Computed values

| Formula | Symmetry | Case | measured | Method | Remark | Result |
|---|---|---|---|---|---|---|
| wurtzite ZnS | P63mc | +1.6% biaxial strain in the (0001) plane | unstrained ZnS (P63mc): a = 3.823 Å (298 K, powder X-ray diffraction); unstrained ZnS (wurtzite 2H, P63mc): density 4.089 g/cm³ (X-ray density) | PBEsol | - | lattice constant a 3.841 Å; lattice constant c 6.145 Å; density 4.121 g/cm³; mean distance to the nearest neighbour 2.329 Å; shortest distance from Zn to its first shell of neighbours 2.329 Å; longest distance from Zn to its first shell of neighbours 2.339 Å |
| cubic cesium silver antimony chloride | - | - | a = 10.713 Å (powder X-ray diffraction) | r2SCAN | - | lattice constant a 10.69 Å; density 3.846 g/cm³; mean distance to the nearest neighbour 2.881 Å; shortest distance from Sb to its first shell of neighbours 2.650 Å; longest distance from Sb to its first shell of neighbours 2.650 Å |
| TlY3Zn2 | P-3m1 | - | - | PET-OMAD-S (machine-learned potential) | - | volume 23.4 Å³/atom |
| CsAu2 | P6/mmm | - | - | PBEsol | - | density 9.139 g/cm³; mean distance to the nearest neighbour 3.020 Å; lattice constant a 4.628 Å; lattice constant c 5.160 Å; mean distance from the Cs site to its 12 nearest neighbours 3.715 Å |
| Heusler AlCu2Sc | - | in the ScCu2Ga lattice | - | LDA | - | elastic constant C44 83.39 GPa; Poisson's ratio (Hill average) 0.307; longitudinal speed of sound in a polycrystal 6.021 km/s; transverse speed of sound in a polycrystal 3.175 km/s; elastic Debye temperature 441.5 K |
| BeCdTe3Zn | P3m1 | - | - | PET-OMAD-S (machine-learned potential) | - | bulk modulus 47 GPa |
| L12 In3Sc | - | - | - | PBEsol | without LO-TO splitting | top optical phonon 191 cm-1 |
| Li2PtIn | F-43m | - | - | PBEsol | without LO-TO splitting | top optical phonon 382 cm-1 |
| rhombohedral potassium niobate | R3m | biaxially strained by -0.75% in the (0001) plane | - | PBE | - | energy relative to the unstrained cell 1.209 meV/atom; mean in-plane stress, positive in tension -1.998 GPa |
| Nb6InSn | Pm-3 | - | - | MS2 | - | density of states within about 0.4 eV of the Fermi level 1.206 states/eV per atom |
| TiAgIr2 | P4/mmm | - | - | PBEsol | - | elastic Debye temperature 378.9 K |
| AlN2Sc | P4/nmm | biaxially strained by +1.6% in the (001) plane | - | PET-OMat-S (machine-learned potential) | - | energy relative to the unstrained cell 5.713 meV/atom; mean in-plane stress, positive in tension 5.404 GPa |
| Ga2LuNi2 | I4/mmm | - | - | PBEsol | - | theoretical band gap 0.00 eV |
| AlInN2 | Pmc2_1 | in the GaAlN2 lattice | - | LDA | - | hole mass (harmonic mean over directions) 0.785 m_e |
| rhombohedral antimony | - | biaxially strained by -2.25% in the (10-10) plane | - | PBEsol | - | energy relative to the unstrained cell 6.542 meV/atom; mean in-plane stress, positive in tension -1.668 GPa |
| rutile zinc fluoride | P4_2/mnm | - | band gap 7.0 eV | HSE06@PBE | - | theoretical band gap 6.06 eV |
| AlGa2N3 | I-4m2 | - | AlGa2N3 (alloy, P63mc): band gap 4.09 eV (film, photoluminescence peak) | HSE06@PBE | - | theoretical smallest direct gap 3.748 eV |
| AlB2-type scandium diboride | - | at 5 gigapascals | ScB2 (P6/mmm) at ambient pressure: Debye temperature 790 K (calorimetric) | PET-OMAD-S (machine-learned potential) | - | elastic constant C44 183.4 GPa; Poisson's ratio (Hill average) 0.121; longitudinal speed of sound in a polycrystal 10.75 km/s; transverse speed of sound in a polycrystal 7.058 km/s; elastic Debye temperature 1085 K |
| titanium orthosilicate | I-4m2 | under uniaxial strain of +2.4% in the [110] direction | - | PBEsol | - | mean transverse strain -0.792 % |
| Ag2Ge2Sr | I4/mmm | - | - | PBEsol | - | elastic constant C33 124.9 GPa; elastic constant C44 42.08 GPa; Poisson's ratio (Hill average) 0.284; longitudinal speed of sound in a polycrystal 4.128 km/s; transverse speed of sound in a polycrystal 2.266 km/s; elastic Debye temperature 273.2 K |
| Zn2STe | P3m1 | - | - | PBE | - | volume 24.6 Å³/atom |
| Ag2AuPd | P-6m2 | - | - | AM05 | doubtful | density of states within about 0.2 eV of the Fermi level 0.343 states/eV per atom; mean Fermi velocity 9.407 10⁵ m/s |
| CMo2N2Ti | P-6m2 | - | - | SevenNet-0 (machine-learned potential) | - | shear modulus (Hill average) 98.87 GPa; Young's modulus (Hill average) 268.0 GPa; elastic constant C11 403.7 GPa; elastic constant C12 211.3 GPa; elastic constant C13 243.9 GPa; elastic constant C33 665.1 GPa |
| HgSSeZn | R3m | - | - | PET-OMAD-S (machine-learned potential) | - | lowest optical phonon at the zone centre (negative if imaginary) 34.00 cm⁻¹ |
| double perovskite Cs2AgInBr6 | Fm-3m | - | - | WC | - | bulk modulus 29 GPa |
| KZnSb | P-6m2 | +1.5% biaxial strain in the (0001) plane | - | PET-MAD-S 1.6 (machine-learned potential) | - | mean lattice thermal conductivity at 300 K 3.971 W/(m K); lattice thermal conductivity across the c axis at 300 K 5.378 W/(m K); lattice thermal conductivity along the c axis at 300 K 1.157 W/(m K); mean lattice thermal conductivity at 300 K with a single isotope of each element 4.060 W/(m K) |
| Hg4TeSe3 | P-43m | - | - | PBE+D3(BJ) | - | energy of formation -0.20 eV/atom |
| CuRh | P-3m1 | - | - | r2SCAN | - | density of states within about 0.2 eV of the Fermi level 1.069 states/eV per atom; mean Fermi velocity 3.471 10⁵ m/s; Drude plasma energy (mean over directions) 6.393 eV; Drude plasma energy (in the basal plane) 6.682 eV; Drude plasma energy (along c) 5.773 eV; resistivity times mean free path, ρλ (mean over directions) 6.730 10⁻¹⁶ Ω m² |
| lithium metaarsenate | R-3c | - | - | PBEsol | - | mean electron mass 0.41 m_e |
| CNNaO | R3m | (11-20)-plane biaxial strain: +2%, cell clamped out of plane | - | r2SCAN | - | energy relative to the unstrained cell 2.795 meV/atom; mean in-plane stress, positive in tension 1.767 GPa |
| CSTi2 MAX phase | - | - | - | PBE | - | density of states within about 0.2 eV of the Fermi level 0.244 states/eV per atom |
| β-silicon carbide | - | biaxially strained by +1% in the (110) plane | unstrained SiC (3C, F-43m): smallest direct gap 6.0 eV (298 K) | PBEsol | - | theoretical smallest direct gap 4.311 eV |